With TPSS, we obtain for monoclinic GaY2BSb4 in Pm a calculated band gap of 0.00 eV.

Calculations on tetragonal MnFePt2 in P4/mmm with GGA-PBEsol (remark: not the ground state) yield a spin polarization near the Fermi level of -18.69 % and a largest single-site spin moment (m_max) of 3.213 Bohr magnetons.

With rSCAN, we obtain for Cr2PAs in P-6m2 (at 6 GPa) a net spin moment of 1.26 μB per atom.

Calculations on orthorhombic germanium monosulfide in Pnma (ε_biax = +1% in the (100) plane) with rev-vdW-DF2 yield a largest S–ligand distance in the first coordination shell of 2.465 Å and a perpendicular strain ε⊥ along the (100) normal of -0.502 %.

With r²SCAN, we obtain for stannite Cu2HgGeS4 in I-42m (+2.25% biaxial strain in the (001) plane, other dimensions held) a frequency of the lowest Γ-point optical mode (negative values denote imaginary frequencies) of 45.72 cm⁻¹.

Calculations on Ti2IrPdSi4 in Pm with r²SCAN yield a cell parameter a of 4.777 Å, a cell length b of 3.896 Å, a length of lattice vector c of 6.345 Å, a density ρ of 7.241 g/cc, a ⟨dNN⟩ of 2.463 Å and a conventional unit cell angle β of 100.3 degrees.

Calculations on rhombohedral LiHTa2O6 in R3 with r²SCAN yield a volume per atom of 9.6 Å³ per atom.

Calculations on beta-lithium aluminide in Fd-3m ((111) plane strained biaxially by +2%, remaining dimensions unchanged) with GGA-PBEsol yield a frequency of the lowest Γ-point optical mode (negative values denote imaginary frequencies) of 250.0 cm⁻¹.

With GLLB-SC, we obtain for monoclinic Ge2SiN4 in Cc ([010]–[001] shear strain: +3.38%) a CBM effective mass of 0.30 m0.

Calculations on monoclinic MgZnO2 in Cm (uniaxially strained by +1% along [100]) with PET-OMat-S (machine-learned potential) yield a strain energy of 0.477 meV per atom and a uniaxial stress σ (positive in tension) of 1.253 GPa.

With MACE-MPA-0 (machine-learned potential), we obtain for monoclinic PtCoNi2Si4 in Pm (remark: without LO-TO splitting) a maximum zone-center phonon frequency (no LO-TO splitting) of 391 cm⁻¹.

As measured, CdTe (F-43m) has a shear modulus of 14 GPa (polycrystal, 298 K), a Young's modulus of 36.5 GPa (polycrystal, 298 K, hot-pressed), a Poisson's ratio of 0.4, a longitudinal speed of sound of 3.4 km/s (zincblende, 300 K) and a transverse speed of sound of 1.7 km/s (zincblende, 300 K). With PET-MAD-S 1.6 (machine-learned potential), we obtain for cubic cadmium telluride a modulus of rigidity (Hill average) of 9.21 GPa, an isotropic Young's modulus in the Voigt–Reuss–Hill (VRH) scheme of 25.51 GPa, a total energy per atom referenced to the wurtzite (B4) structure of -2.44 meV per atom, a Voigt-Reuss-Hill Poisson ratio ν_VRH of 0.385, an aggregate compressional wave velocity VP of 2.949 km s⁻¹ and a vt (polycrystal) of 1.276 km s⁻¹.

Experimentally, unstrained InP (F-43m) has a Poisson's ratio of 0.36. Experimentally, unstrained InP (zincblende, F-43m) has a longitudinal speed of sound of 5.13 km/s (300 K), a transverse speed of sound of 3.1 km/s (300 K) and a Debye temperature of 420 K (273 K, calorimetric). With GGA-PBEsol, we obtain for InP in P63mc (on the lattice of InAs) a C44 of 25.50 GPa, a Voigt-Reuss-Hill Poisson ratio ν_VRH of 0.190, an aggregate compressional wave velocity VP of 4.252 km s⁻¹, a vt (polycrystal) of 2.631 km s⁻¹ and a Debye temperature from elastic wave velocities of 283.7 K.

With GFN1-xTB (tight binding), we obtain for TaWMo2Se8 in Cm (+2.25% uniaxial strain along [001]) a volume per atom of 19.4 Å³ per atom.

With GGA-PBE, we obtain for orthorhombic TiTaAl4 in Amm2 (ε_biax = +2% in the (010) plane) a largest Ta–ligand distance in the first coordination shell of 3.055 Å and a perpendicular strain ε⊥ along the (010) normal of -1.480 %.

Calculations on orthorhombic BiAlO3 in Pmm2 (at 12 GPa) with GGA-PBE (remark: doubtful) yield a length of lattice vector c of 5.176 Å.

With GGA-PBE, we obtain for rock salt zirconium nitride in Fm-3m (ε_biax = +3% in the (001) plane) (remark: without LO-TO splitting) a maximum zone-center phonon frequency (no LO-TO splitting) of 495 cm⁻¹.

Calculations on orthorhombic Na2MnCl4 in Pbam (FM spin arrangement) with GGA-PBE yield a calculated band gap of 2.06 eV.

Calculations on orthorhombic SbSCl (antimony sulfochloride) in Pnma with r²SCAN+D3(BJ) yield a volume per atom of 25.2 Å³ per atom.

Calculations on zincite (zinc oxide) (uniaxially strained by +0.8% along [1-100]) with GGA-PBE yield a frequency of the lowest Γ-point optical mode (negative values denote imaginary frequencies) of 90.65 cm⁻¹.

With LAK, we obtain for monoclinic Rh2NiCu2Al5 in C2/m (uniaxially strained by +1.6% along [010]) a calculated band gap of 0.00 eV.

Calculations on rhombohedral BiSb3Pb4O14 in R-3m with GGA-PBE yield a density ρ of 8.258 g/cc, a ⟨dNN⟩ of 2.238 Å, a cell parameter a of 7.737 Å, a length of lattice vector c of 18.93 Å and an average distance from the Pb site to its 6 nearest neighbors of 2.193 Å.

With MACE-MPA-0 (machine-learned potential), we obtain for VCr3B3C in Amm2 (-0.8% biaxial strain in the (001) plane) a strain energy of 2.280 meV per atom and a mean in-plane stress (negative in compression) of -5.642 GPa.

With SevenNet-l3i5 (machine-learned potential), we obtain for Ta2NbVO10 in Pm (-1.5% uniaxial strain along [001]) a volume per atom of 13.9 Å³ per atom.

With GGA-PBE, we obtain for cubic RuNi2Ga in Fm-3m (at 12 GPa) a calculated band gap of 0.00 eV.

When unstrained TaNO (P21/c) is measured, the highest zone-centre phonon is 835 cm⁻¹ (powder, Raman at ambient conditions). Calculations on β-TaNO in P21/c (-2.4% uniaxial strain along [001]) with CHGNet 0.3.0 (machine-learned potential) (remark: without LO-TO splitting) yield a maximum zone-center phonon frequency (no LO-TO splitting) of 704 cm⁻¹.

Calculations on tetragonal Zr3HfS8 in P-4m2 with SevenNet-l3i5 (machine-learned potential) yield a frequency of the lowest Γ-point optical mode (negative values denote imaginary frequencies) of -35.78 cm⁻¹.

Calculations on a sheet of FeCoTe2 (+0.75% biaxial strain in its plane) with LDA (VWN) (remark: doubtful) yield a calculated band gap of 0.00 eV.

Calculations on Cd2HgZnS4 in P3m1 (+1.6% biaxial strain in the (0001) plane, other dimensions held) with TPSS yield a direction-averaged hole mass mh (harmonic mean) of 0.300 m0.

With PET-OMat-S (machine-learned potential), we obtain for monoclinic SrScGa8 in C2/m a ΔHf of -0.31 eV atom⁻¹.

Calculations on monoclinic TiFe2 in C2/m with GGA-PBEsol (remark: not the ground state) yield a density ρ of 7.360 g/cc, a ⟨dNN⟩ of 2.471 Å, a cell parameter a of 9.001 Å, a cell length b of 2.946 Å, a length of lattice vector c of 2.860 Å and a conventional unit cell angle β of 108.3 degrees.

With HSE06@PBE, we obtain for rhombohedral InAlO3 in R3m (ε_biax = -3% in the (11-20) plane) a calculated lowest direct band-gap energy E_dir of 4.309 eV.